Calculated properties

Task: estimate the r2SCAN result for Pt$_5$Cu$_6$ (#1).
Answer: nearest neighbours (Pt–Cu) 2.58 Å, nearest neighbours (Cu–Cu) 2.63 Å and nearest neighbours (Pt–Pt) 2.63 Å

Q: What does HSE06 give for Mg$_3$NpZr$_2$N$_6$ (#12)?
A: The calculated band gap is 1.15 eV.

Task: estimate the r²SCAN shifted to the HSE06 gap result for NaCuMg$_2$F$_8$ (#65).
Answer: refractive index at long wavelengths 1.53, electronic permittivity 2.33, refractive index at 589 nm 1.56, birefringence at long wavelengths 0.002, birefringence at 589 nm 0.008 and Abbe number 17

Q: What does r2SCAN give for LaNiPdAl (#186)?
A: The absorption of a small sphere in water (400 to 700 nm) is 21 μm²/μm³ and the absorption of a small sphere in water (700 to 1350 nm) is 7.0 μm²/μm³.

Task: estimate the r²SCAN+rVV10 result for MnCr$_2$VTe$_6$ (#146).
Answer: plasma frequency 1.35 eV, rms Fermi velocity 1.92 ×10⁵ m/s, resistivity times mean free path 57.5 ×10⁻¹⁶ Ω m², lowest plasma frequency 1.32 eV, highest plasma frequency 1.42 eV and resistivity times mean free path along best axis 57.4 ×10⁻¹⁶ Ω m²

Task: estimate the r²SCAN+rVV10 result for LiInNpBr$_6$ (#163).
Answer: electron mass (in the ab plane) 10 m_e

Q: What does r2SCAN give for LaBS$_3$ (#12)?
A: The calculated least direct gap is 2.31 eV.
Measurements on LaBS3 (Pna21) find a band gap of 3.18 eV.

Q: What does r²SCAN+rVV10 give for Fr4Ca3Br10 (I4/mmm)?
A: The electron mass (in the ab plane) is 0.36 m_e and the electron mass (along c) is 0.53 m_e.

Task: estimate the r²SCAN+rVV10 shifted to the HSE06 gap result for SrCaMgSbP (Cmc21).
Answer: refractive index at long wavelengths 2.86, electronic permittivity 8.19, refractive index at 589 nm 3.48, birefringence at long wavelengths 0.033, birefringence at 589 nm 0.377 and onset of direct absorption at 1 per μm 1.54 eV

Q: What does r²SCAN+rVV10 give for Ra$_2$H$_2$Po (#139)?
A: The energy of formation is -1.06 eV per atom.

Task: estimate the r²SCAN+rVV10 result for C$_{10}$H$_8$N$_4$O$_{14}$SYb$_2$ (#15).
Answer: field gradient Vzz (S) -1.28 ×10²¹ V/m², field gradient's asymmetry (S) 0.40, quadrupole coupling size (S) 2.15 MHz and highest NQR line (S) 1.10 MHz

Q: What does r2SCAN give for BiMo$_6$Se$_8$ (#148)?
A: The wavelength (dip in reflectance) is 670 nm and the reflectance (dip in reflectance) is 38 %.

Task: estimate the r2SCAN result for CePt2 (Fd-3m).
Answer: sizes of spin moments (with spin-orbit coupling, Ce) 1.01 μB and net spin moment (with spin-orbit coupling) 1.05 μB per formula unit

Q: What does r2SCAN give for LiZnSb (F-43m)?
A: The distance to the next valence band is 0.00 eV.

Q: What does r2SCAN give for Hf4InAlN2 (P-6m2)?
A: The colour CIELAB (L*) is 75, the colour CIELAB (a*) is 2, the colour CIELAB (b*) is -6 and the colour CIELAB (C*) is 7.

Task: estimate the r²SCAN shifted to the HSE06 gap result for Y$_3$Si$_2$O$_6$Cl$_5$ (#12).
Answer: refractive index at 589 nm (at 6° from a) 1.73, refractive index at 589 nm (nearly perpendicular to the ab plane) 1.74 and refractive index at 589 nm (along b) 1.78

Task: estimate the r2SCAN result for CrMnNi$_2$ (#119).
Answer: absorption of a small sphere in water (400 to 700 nm) 9.2 μm²/μm³ and absorption of a small sphere in water (700 to 1350 nm) 4.1 μm²/μm³

Q: What does r2SCAN give for Hf$_4$PdZn$_3$ (#123)?
A: The interband ε2 (0.5 eV) is 41, the interband ε2 (0.75 eV) is 35, the interband ε2 (1 eV) is 45, the interband ε2 (1.25 eV) is 32, the interband ε2 (1.5 eV) is 27 and the interband ε2 (2 eV) is 22.

Task: estimate the r²SCAN+rVV10 result for FeNb$_3$Se$_{10}$ (#6).
Answer: site moments (Fe) 2.84 μB

Task: estimate the r²SCAN+rVV10 result for Cs$_2$CdSnCl$_6$ (#225).
Answer: distance to the next valence band 1.90 eV

Q: What does r2SCAN give for SrYGa (Pnma)?
A: The electron mass (along b) is 0.17 m_e, the electron mass (along c) is 0.52 m_e and the electron mass (along a) is 0.71 m_e.

Task: estimate the r²SCAN+rVV10 result for TlInP$_2$S$_7$ (#5).
Answer: nearest neighbours (P–S) 2.01 Å, nearest neighbours (In–S) 2.60 Å and nearest neighbours (Tl–S) 3.38 Å

Q: What does r2SCAN give for Sr2Cu4SnAs3 (P-4m2)?
A: The states at the Fermi level is 0.32 per eV per atom.

Q: What does r²SCAN+U give for ZnNiPuO$_6$ (#15)?
A: The largest spin moment within a sphere is 1.20 μB.